Calculated properties

Task: estimate the WC result for rhombohedral aluminium carbide.
Answer: calculated band gap 1.3 eV
In experiments on it, the band gap is 3.0 eV (approximate value).

Q: What does WC give for trigonal TaSi₃C₂Ge₂ (P3m1)?
A: The calculated band gap is 0.0 eV.

Task: estimate the DFT-PBEsol result for Sc4InN5 (C2/m) (+2% biaxial strain in the (001) plane).
Answer: volume 12 Å³ per atom

Q: What does DFT-r2SCAN give for cubic VCoSi (F-43m) ((001) plane strained biaxially by +1%) (remark: without LO-TO splitting)?
A: The top zone-centre optical mode is 373 cm^-1.

Q: What does PBE+U give for Mg16GdAl12 (R3m)?
A: The net spin moment is 0.3 μB per atom.

Q: What does DFT-PBE give for C15 ZrFe₂?
A: The volume is 14 Å³ per atom.
Experiment gives it a volume of 14.83 Å³/atom (diffraction).

Q: What does PET-OMat-S (machine-learned potential) give for monoclinic PtVGeSi (Pm)?
A: The formation energy is -0.4 eV per atom.

Q: What does rev-vdW-DF2 give for tetragonal Ba₂ZrTiO₆ (P4/mmm) ((110) plane strained biaxially by -0.5%)?
A: The calculated band gap is 2.1 eV.
In experiments on unstrained Ba2ZrTiO6 (alloy, Pm-3m), the band gap is 3.3 eV (diffuse reflectance).

Q: What does DFT-PBEsol give for orthorhombic Ni₃Cu₃Sn₂ (Amm2)?
A: The density of electronic states g(E) within roughly 0.2 eV on either side of the Fermi level is 0.527 states/eV per atom.

Task: estimate the DFT-PBEsol result for orthorhombic GeSi₂O₆ (C222) (-1.5% biaxial strain parallel to (001), zero out-of-plane strain).
Answer: energy relative to the unstrained structure 5.639 meV/atom and mean in-plane stress σ∥ (positive = tensile) -3.773 GPa

Q: What does r²SCAN+D3(BJ) give for trigonal Ga₈Se₅S₃ (P3m1) ((0001) plane strained biaxially by +0.5%)?
A: The energy relative to the unstrained structure is 0.489 meV/atom and the mean in-plane stress σ∥ (positive = tensile) is 0.659 GPa.

Task: estimate the DFT-PBEsol result for orthorhombic Pd₂MnPt₃Ni₂ (Cmmm) (lattice fixed to that of Fe₂MnPt₃Ni₂).
Answer: net spin moment 0.6 μB per atom

Task: estimate the PET-MAD-S 1.6 (machine-learned potential) result for cubic Zr₃Sc (Pm-3m) (applied [110]–[001] shear of +1.12%).
Answer: energy relative to the unstrained structure 0.284 meV/atom and tangential stress 0.386 GPa

Q: What does DFT-PBE give for monoclinic TiGeSi (C2/c) (under uniaxial strain of -1% in the [001] direction)?
A: The lattice parameter a is 4.930 angstrom, the unit cell dimension b is 8.485 angstrom, the cell parameter along the c axis is 4.946 angstrom, the theoretical density is 5.455 g cm⁻³, the average nearest-neighbor distance is 2.570 angstrom and the shortest Ti–X distance (X in the first shell) is 2.577 angstrom.

Task: estimate the DFT-PBE result for B2 TaRu.
Answer: theoretical density 14.64 g cm⁻³, average nearest-neighbor distance 2.749 angstrom, lattice parameter a 3.174 angstrom and average distance from the Ta site to its 8 nearest neighbors 2.749 angstrom
Measurements on TaRu (Pm-3m) find a = 3.187 Å (diffraction). Measurements on TaRu (L1_0, P4/mmm) find a density of 14.83 g/cm³.

Q: What does PBE+D4 give for defect chalcopyrite zinc indium selenide?
A: The calculated minimum direct energy gap is 0.938 eV.
Measurements on it find a smallest direct gap of 1.82 eV (thiogallate, 300 K, optical).

Q: What does PET-OMAD-S (machine-learned potential) give for trigonal mercuric sulfide (P3₂21)?
A: The lowest q = 0 optical phonon frequency ν_opt (minus sign if imaginary) is 32.61 cm^-1.

Task: estimate the DFT-PBEsol result for trigonal AgInSn (P3m1).
Answer: density of electronic states g(E) within roughly 0.2 eV on either side of the Fermi level 0.426 states/eV per atom and mean Fermi velocity ⟨vF⟩ 9.746 10⁵ m/s

Q: What does DFT (LDA) give for a sheet of FeBr2 (+1% biaxial strain in its plane)?
A: The density of electronic states g(E) within roughly 0.2 eV on either side of the Fermi level is 0.919 states/eV per atom, the spin polarization around the Fermi energy is -100 %, the largest on-site spin moment is 3.485 μB, the energy relative to the unstrained structure is 1.430 meV/atom and the mean in-plane 2D stress (positive = tensile) is 0.566 N/m.

Task: estimate the Stillinger-Weber (force field) result for tetragonal Cd₂SSe (P-4m2) ((001) plane strained biaxially by +4.5%) (remark: without LO-TO splitting).
Answer: top zone-centre optical mode 359 cm^-1

Q: What does DFT-PBEsol give for SrCaO2 (P-6m2)?
A: The volume is 15 Å³ per atom.

Task: estimate the DFT-PBEsol result for orthorhombic Hf₃ZrCN₃ (Pmm2) ((001) plane strained biaxially by -2%).
Answer: volume 11 Å³ per atom

Task: estimate the DFT-PBEsol result for orthorhombic ZrTi₂Si₂Ge (Cmmm).
Answer: calculated band gap 0.0 eV

Q: What does PBE+D3(BJ) give for Pt4S3Se3Te2 (Pm) (+1.5% uniaxial strain along [100])?
A: The longest Te–neighbour distance in the first coordination sphere is 2.671 angstrom and the mean transverse normal strain is -0.244 %.